Calculated properties

Crystal & Space group & Case & Theory & Remark & Result & expt. \\
\hline
monoclinic Mg6S5Te & C2, No. 5 & - & r²SCAN & - & average Mg-site bond length (4 nearest neighbors) 2.512 Å & - \\
tetragonal CSi7 & I-42m, No. 121 & - & r²SCAN & - & mass per unit volume 2.527 g/cm^3; nearest-neighbor distance averaged over all atoms 2.096 Å; unit cell dimension a 5.173 Å; cell length c 10.24 Å; average C-site bond length (4 nearest neighbors) 1.947 Å & - \\
Mg2ZnGeO4 & C2/m & - & HSE06 & doubtful: it includes the strain energy of another functional's geometry & heat of formation -1.82 eV per atom & - \\
rhombohedral CoGaF6 & R-3, No. 148 & -1.5% uniaxial deformation along [0001] & PBEsol & - & D(E) averaged from about 0.2 eV below to about 0.2 eV above E_F 0.768 states/eV per atom; spin polarization near E_F -100 %; maximum site-projected spin moment 3.111 μ_B; strain-induced change in total energy 0.734 meV per atom; stress along the uniaxial loading direction (positive for tension) -1.280 GPa & - \\
Hf4ZrIr5 & P4/mmm & - & PBEsol & - & heat of formation -0.88 eV per atom & - \\
monoclinic PtTaS4 & P2/m, No. 10 & - & rev-vdW-DF2 & - & heat of formation -0.70 eV per atom & - \\
cubic MoNb & Pm-3m, No. 221 & - & r²SCAN & - & atomic volume 16.7 Å^3/atom & - \\
hexagonal PdCo7 & P-6m2, No. 187 & under biaxial strain of +1% in the (10-10) plane, other dimensions fixed & r²SCAN & - & total magnetic moment per atom 1.63 μB per atom & - \\
monoclinic CoRh2 & C2/m, No. 12 & +1.5% uniaxial deformation along [010] & PBEsol & - & longest Rh–neighbour distance in the first coordination sphere 2.694 Å; average transverse strain -0.424 % & - \\
tetragonal InZnCo2Ir2Hf2 & P-4m2, No. 115 & - & PBEsol+DMFT & - & long-time d-shell moment in the paramagnet (maximum over sites) 0.525 μ_B; instantaneous d-shell moment (maximum over sites) 1.484 μ_B; quasiparticle mass renormalization 1.821 & - \\
HgInPS & R3m & - & r²SCAN & - & Hill-averaged shear modulus G_H 25.38 GPa; Young's modulus (Voigt–Reuss–Hill average) 67.02 GPa; elastic stiffness constant C11 99.38 GPa; elastic stiffness constant C12 41.90 GPa; elastic stiffness constant C13 40.43 GPa & - \\
rhombohedral GaCuSi2O6 & R3, No. 146 & under biaxial strain of -1% in the (0001) plane & SevenNet-l3i5 (machine-learned potential) & - & atomic volume 8.9 Å^3/atom & - \\
cubic pyrochlore Ta2Ca2O7 & - & - & r²SCAN & - & atomic volume 13.0 Å^3/atom & volume 12.67 Å³/atom (diffraction) \\
tetragonal NiPt2Lu & P4/mmm, No. 123 & - & PBEsol & - & bulk modulus K 191 GPa & - \\
tetragonal Pd2USi2 & I4/mmm, No. 139 & - & rVV10 & - & D(E) averaged from about 0.4 eV below to about 0.4 eV above E_F 1.282 states/eV per atom; maximum site-projected spin moment 1.966 μ_B & ordered moment 2.3 μB (for U) \\
trigonal SiGe3 & P3m1, No. 156 & under biaxial strain of +3% in the (0001) plane, other dimensions fixed & r²SCAN & doubtful: the gap is so narrow that the bands may be crossed or inverted & theoretical minimum direct band gap 0.048 eV & - \\